{"compound": "Li2TeBr4I2", "space_group": "I4/m", "method": "hybrid DFT (HSE06)", "formation energy per atom [eV per atom]": -0.83}
{"compound": "W₂MoSiC₄", "space_group": "P3m1", "method": "HSE12s+SOC", "calculated VBM–CBM gap [eV]": 0.00}
{"compound": "TiNH", "space_group": "F4̄3m", "method": "hybrid DFT (HSE06)", "remark": "without LO-TO splitting", "maximum zone-center phonon frequency (no LO-TO splitting) [1/cm]": 1162}
{"compound": "NiAgIn₄", "space_group": "P4/mmm", "system": "at 3 gigapascals", "method": "DFT (r2SCAN)", "remark": "without LO-TO splitting", "maximum zone-center phonon frequency (no LO-TO splitting) [1/cm]": 202}
{"compound": "Sc₂Ni₂Ge", "space_group": "Immm", "system": "+3% biaxial (010) strain at constant perpendicular cell length", "method": "DFT (r2SCAN)", "mean nearest-neighbour distance [Å]": 2.547, "shortest Ni–neighbor distance in the first coordination shell [Å]": 2.389, "maximum first-shell bond length around nickel [Å]": 2.860}
{"compound": "Al2Si2O7", "space_group": "C2/m", "method": "DFT-LDA", "remark": "doubtful: it includes the strain energy of another functional's geometry", "formation energy per atom [eV per atom]": -3.25, "lab value": "Al2Si2O7 (metakaolinite): formation enthalpy -792.7 kcal/mol (298 K)"}
{"compound": "MgCdZnMoO₆", "space_group": "R3", "method": "SevenNet-l3i5 (machine-learned potential)", "min. optical phonon freq. at Γ (imag. as negative) [1/cm]": 58.49}
{"compound": "InAl7N5P3", "space_group": "Pm", "method": "DFT (r2SCAN)", "formation energy per atom [eV per atom]": -0.82}
{"compound": "Ba4Cu", "space_group": "Pm-3m", "system": "on the lattice of Ba4Pt", "method": "hybrid DFT (HSE06)", "D(E) averaged from about 0.2 eV below to about 0.2 eV above E_F [states/eV per atom]": 0.782}
{"compound": "Tl2PbCl6", "space_group": "P-3m1", "method": "hybrid DFT (HSE06)", "calculated VBM–CBM gap [eV]": 2.66}
{"compound": "TaHfMo₄", "space_group": "P3̄m1", "system": "same cell size and shape as TaNbMo₄", "method": "DFT (PBEsol)", "phonon resistivity ρ_ph perpendicular to c at T = 300 K [uOhm cm]": 7.373, "phonon resistivity ρ_ph parallel to c at T = 300 K [uOhm cm]": 7.214, "EPC constant λ": 0.335, "electronic mean free path at T = 300 K [nm]": 10.94}
{"compound": "Y₃SeS₂", "space_group": "P3̄m1", "method": "hybrid DFT (HSE06)", "formation energy per atom [eV per atom]": -2.13}
{"compound": "Na₂La₄Ta₂S₁₁O", "space_group": "P1", "method": "DFT (PBEsol)", "remark": "without LO-TO splitting", "maximum zone-center phonon frequency (no LO-TO splitting) [1/cm]": 632}
{"compound": "ZnCdS2", "space_group": "P-4m2", "method": "r2SCAN+D4", "volume [Å³/atom]": 22.1}
{"compound": "Ga2Al3O8", "space_group": "C2/m", "system": "-2% biaxial strain in the (010) plane", "method": "DFT-LDA", "D(E) averaged from about 0.4 eV below to about 0.4 eV above E_F [states/eV per atom]": 0.357}
{"compound": "B₄PAs₂Sb", "space_group": "R3m", "system": "biaxially strained by -0.5% in the (112̄0) plane", "method": "hybrid DFT (HSE06)", "volume [Å³/atom]": 14.0}
{"compound": "Ga₄PAs₂Sb", "space_group": "Amm2", "method": "r2SCAN+rVV10", "remark": "doubtful: the gap is so narrow that the bands may be inverted", "harmonic mean of the directional hole effective masses [m_0]": 0.102}
{"compound": "CdZnSe₂", "space_group": "R3m", "system": "+2% biaxial (0001) strain at constant perpendicular cell length", "method": "hybrid DFT (HSE06)", "calculated VBM–CBM gap [eV]": 1.62, "lab value": "unstrained CdZnSe2 (alloy, F-43m): band gap 2.1 eV (experimental value quoted from Adachi's 2009 compilation)"}
{"compound": "AlYZn4", "space_group": "P6/mmm", "method": "MACE-MPA-0 (machine-learned potential)", "K_0 [GPa]": 74}
{"compound": "YSeO", "space_group": "Cmce", "method": "r2SCAN+D3(BJ)", "harmonic mean of the directional hole effective masses [m_0]": 0.397}
{"compound": "Rb2Na2HgAs2", "space_group": "R-3m", "system": "on the lattice of K2Na2HgAs2", "method": "DFT-LDA", "calculated VBM–CBM gap [eV]": 0.78}
{"compound": "silver zinc phosphate (AgZnPO₄)", "space_group": "I4̄", "system": "biaxially strained by +1.6% in the (001) plane", "method": "DFT (r2SCAN)", "static dielectric constant": 6.7}
{"compound": "Ba₂SrCaO₈", "space_group": "Immm", "method": "WC", "formation energy per atom [eV per atom]": -2.13}
{"compound": "BaGa", "space_group": "R3̄m", "method": "DFT (r2SCAN)", "unit-cell edge length a [Å]": 4.451, "lattice constant c [Å]": 27.58, "ρ_calc [g/cm^3]": 4.361, "mean nearest-neighbour distance [Å]": 3.031, "shortest Ba–neighbor distance in the first coordination shell [Å]": 3.492, "maximum first-shell bond length around barium [Å]": 3.508}
{"compound": "NbRu₂Zn", "space_group": "Fm3̄m", "system": "at 10 gigapascals", "method": "r2SCAN-L", "calculated VBM–CBM gap [eV]": 0.00}
{"compound": "Ca₃Se₂Te", "space_group": "P3̄m1", "method": "N12", "remark": "without LO-TO splitting", "maximum zone-center phonon frequency (no LO-TO splitting) [1/cm]": 240}
{"compound": "lanthanum niobate (LaNbO₄)", "space_group": "I4₁/amd", "method": "hybrid DFT (HSE06)", "volume [Å³/atom]": 16.4, "lab value": "LaNbO4 (C2/c): volume 13.95 Å³/atom (diffraction)"}
{"compound": "CaAgZn₂", "space_group": "R3m", "method": "DFT (PBEsol)", "C13 [GPa]": 23.68, "C33 [GPa]": 48.79, "C44 [GPa]": 17.45, "polarization-averaged intraband plasma energy [eV]": 6.566, "basal-plane Drude plasma energy ħω_p [eV]": 7.244, "c-axis unscreened plasma energy [eV]": 4.937}
{"compound": "BaPtSn2", "space_group": "R-3m", "method": "MACE-MPA-0 (machine-learned potential)", "remark": "without LO-TO splitting", "maximum zone-center phonon frequency (no LO-TO splitting) [1/cm]": 130}
{"compound": "K₂HgTe", "space_group": "Fm3̄m", "method": "DFT-LDA", "calculated minimum direct energy gap [eV]": 1.634}
{"compound": "CsRbHfCl₂I₄", "space_group": "Cm", "method": "DFT (PBEsol)", "formation energy per atom [eV per atom]": -1.62}
{"compound": "ZnCd5S2Te4", "space_group": "P3m1", "method": "PBEsol+D3(BJ)", "remark": "doubtful: the gap is so narrow that the bands may be crossed or inverted", "calculated VBM–CBM gap [eV]": 0.11}